First-principles data

HLE16 predicts that CdZnSi₂As₄ (I4̄) has a conduction-band effective mass of 0.09 m0. PET-OMAD-S (machine-learned potential) predicts that Ba₂CuGa₃Ge₄ (P4̄m2) has a formation enthalpy of -0.4 eV per atom. HSE06 gives the (001) surface of Mg2SiO4 (Fddd) (5.4 Å film) a calculated lowest direct bandgap of 4.953 eV. Experiment gives bulk Mg2SiO4 (forsterite, Pnma) a band gap of 8.4 eV (single crystal). r2SCAN+rVV10 predicts that Sb incorporated on the Be sublattice in BeCN₂ (I4̄2d) (site fraction 1/12) has a substitutional energy of 5.8 eV. PBEsol gives Ni₆Co₅Pt (Pm) a DOS within ~0.4 eV of EF of 1.182 states/eV per atom, a spin polarization around the Fermi energy of -61.98 %, a maximum local spin moment of 1.773 Bohr magnetons and a ΔE_mix vs. P2/m NiPt and P2/m NiCo of 12.39 meV per atom. PBEsol predicts that Mo incorporated on the Rh sublattice in NbRh (P4/mmm) (site fraction 1/16) has a DOS within ~0.4 eV of EF of 0.887 states/eV per atom. PET-OMat-S (machine-learned potential) gives As substituting for Ge in Fe4IrCoGe2 (P-4m2) (1 in 8) a substitutional energy of 0.5 eV. MS-B86bl gives IrPt₃Sb₈ (0001) (R3̄) (film thickness 7.5 Å) a DOS within ~0.2 eV of EF of 0.560 states/eV per atom. HSEsol gives NaTlO2 (P63/mmc) a calculated maximum gap around the Fermi energy of 1.716 eV and a calculated HOMO-LUMO energy gap ΔEHL of 1.716 eV. r2SCAN gives Si incorporated on the P sublattice in ScAgP₂O₇ (C2) (site fraction 1/6) a unit-cell parameter a of 6.809 angstrom, a lattice parameter b of 8.554 angstrom, a unit-cell edge length c of 4.658 angstrom, a ⟨d⟩ from the doped site to its 4 NNs of 1.629 angstrom and a relative change in volume per atom of -0.207 %. HSE06 gives HfW2RuO8 (Cmm2) (remark: doubtful: the average over energy may be far from the value at the Fermi level itself, and can even change the other way) a DOS within ~0.4 eV of EF of 0.095 states/eV per atom. r2SCAN predicts that the (100) surface of ScMnPt2 (I4/mmm) (6.1 Å film) has a magnetic moment of 1.1 μB per atom. PBEsol predicts that wurtzite GaN (P6₃mc) has a V/N of 11 Å³ per atom. Experiment gives it a volume of 11.52 Å³/atom (diffraction). vdW-DF-cx gives Ni₂B₂ClF₉ (P1) (middle pair) (remark: not the ground state) a net spin magnetic moment per cell of 8 Bohr magnetons and a maximum local spin moment of 1.732 Bohr magnetons. WC predicts that Ca₂ZrO₄ (010) (Pbam) (film thickness 9.8 Å) has a conduction band minimum below the vacuum level of 1.0 eV. LDA gives the neutral Au vacancy (site 1 of 4) in MgAu₈Ga₂ (P1̄) (33-atom simulation cell) a DOS within ~0.4 eV of EF of 0.266 states/eV per atom.